Calculated properties

r²SCAN gives rhombohedral CuNa4P2 (No. 166) a maximum atomic magnetic moment μ_max of 0.14 Bohr magnetons, a saturation magnetisation μ_0M_s of 0.05 T, a magnitude of the spin polarization at the Fermi level of 1 % and an energy of the lowest non-ferromagnetic order relative to the ferromagnetic state of 5 meV per magnetic atom. r²SCAN predicts that tetragonal AgPt3 (No. 139) has a maximum atomic magnetic moment μ_max of 0.28 Bohr magnetons, a saturation magnetisation μ_0M_s of 0.13 T, a magnitude of the spin polarization at the Fermi level of 12 % and an energy of the lowest non-ferromagnetic order relative to the ferromagnetic state of 2 meV per magnetic atom. r2SCAN+U gives tetragonal Cr2GaK4F12 (No. 109) a maximum atomic magnetic moment μ_max of 3.09 Bohr magnetons, a saturation magnetisation μ_0M_s of 0.00 T and an energy of the lowest non-ferromagnetic order relative to the ferromagnetic state of -6.8 meV per magnetic atom. r²SCAN gives orthorhombic MnYCsSe3 (No. 63) a maximum atomic magnetic moment μ_max of 4.15 Bohr magnetons, a saturation magnetisation μ_0M_s of 0.00 T and an energy of the lowest non-ferromagnetic order relative to the ferromagnetic state of -63 meV per magnetic atom. r²SCAN gives Lu2MnAu2 (P4/mbm) a maximum atomic magnetic moment μ_max of 4.39 Bohr magnetons, a saturation magnetisation μ_0M_s of 0.00 T, a magnitude of the spin polarization at the Fermi level of 0.0 % and an energy of the lowest non-ferromagnetic order relative to the ferromagnetic state of -71.9 meV per magnetic atom. r²SCAN gives tetragonal V2MnO6 (No. 139) a maximum atomic magnetic moment μ_max of 3.81 Bohr magnetons, a saturation magnetisation μ_0M_s of 0.00 T and an energy of the lowest non-ferromagnetic order relative to the ferromagnetic state of -10 meV per magnetic atom. r2SCAN+rVV10 predicts that tetragonal EuICl (No. 129) has a maximum atomic magnetic moment μ_max of 6.89 Bohr magnetons, a saturation magnetisation μ_0M_s of 0.90 T and an energy of the lowest non-ferromagnetic order relative to the ferromagnetic state of 1.1 meV per magnetic atom. r2SCAN+rVV10 gives rhombohedral TcWNa2O6 (No. 146) a maximum atomic magnetic moment μ_max of 1.66 Bohr magnetons, a saturation magnetisation μ_0M_s of 0.00 T and an energy of the lowest non-ferromagnetic order relative to the ferromagnetic state of -3 meV per magnetic atom. PBE predicts that Eu3Ge5 (Cmcm) has a maximum atomic magnetic moment μ_max of 6.71 Bohr magnetons, a saturation magnetisation μ_0M_s of 0.00 T, a magnitude of the spin polarization at the Fermi level of 0.0 % and an energy of the lowest non-ferromagnetic order relative to the ferromagnetic state of 0.0 meV per magnetic atom. r²SCAN gives hexagonal VCeGe3 (No. 194) a maximum atomic magnetic moment μ_max of 0.82 Bohr magnetons and a magnitude of the spin polarization at the Fermi level of 0.0 %. Experiment gives it an ordered moment of 0.49 μB (single crystal, for Ce, 2.7 K, single-crystal neutron diffraction). r²SCAN predicts that tetragonal SnFeBa2O6 (No. 139) has a maximum atomic magnetic moment μ_max of 3.13 Bohr magnetons, a saturation magnetisation μ_0M_s of 0.35 T and an energy of the lowest non-ferromagnetic order relative to the ferromagnetic state of 5 meV per magnetic atom. r²SCAN gives orthorhombic CoZr3 (No. 63) a maximum atomic magnetic moment μ_max of 0.86 Bohr magnetons, a saturation magnetisation μ_0M_s of 0.00 T, a magnitude of the spin polarization at the Fermi level of 0.0 % and an energy of the lowest non-ferromagnetic order relative to the ferromagnetic state of -15 meV per magnetic atom.